Calculated properties

formula  space group  case  experiment  functional  remark  top optical phonon [cm-1]
AlNiRuNb  I-4m2  at 6 GPa  -  PET-OMat-S (machine-learned potential)  without LO-TO splitting  339
MgLa2HfO6  R-3  -  -  PBEsol  without LO-TO splitting  715
GaAlNP  P3m1  +3% uniaxial strain along [0001]  -  r2SCAN  without LO-TO splitting  643
SiO2  I41/amd  -  SiO2 (P42/mnm): highest zone-centre phonon 966.2 cm⁻¹ (Raman)  PET-OMAD-S (machine-learned potential)  without LO-TO splitting  911
Au2Na3I  P4/mmm  -  -  SevenNet-0 (machine-learned potential)  without LO-TO splitting  157
PdRb2F3Cl  Amm2  +6.75% shear strain between [001] and [010]  -  HSE06  without LO-TO splitting  510
Co3Pt2  R-3m  on the lattice of Pt2Cu3  -  PBEsol  without LO-TO splitting  276
Zn3Zr2Si  Pmm2  on the lattice of Zr2Zn3Ga  -  PBEsol  without LO-TO splitting  330
beta-PbO2  P42/mnm  -0.75% uniaxial strain along [100]  unstrained PbO2 (P42/mnm): highest zone-centre phonon 653 cm⁻¹ (Raman)  MACE-MPA-0 (machine-learned potential)  without LO-TO splitting  601
ordered ZrS0.5Se0.5Te  P3m1  -0.5% uniaxial strain along [11-20]  -  rVV10  without LO-TO splitting  275
B8 BaO  -  +2% biaxial strain in the (10-10) plane  unstrained BaO (Fm-3m): highest zone-centre phonon 146 cm⁻¹ (infrared TO mode)  PBEsol  without LO-TO splitting  416
AgHSe  Aem2  -  -  PET-OMat-S+D3(BJ) (machine-learned potential)  without LO-TO splitting  2251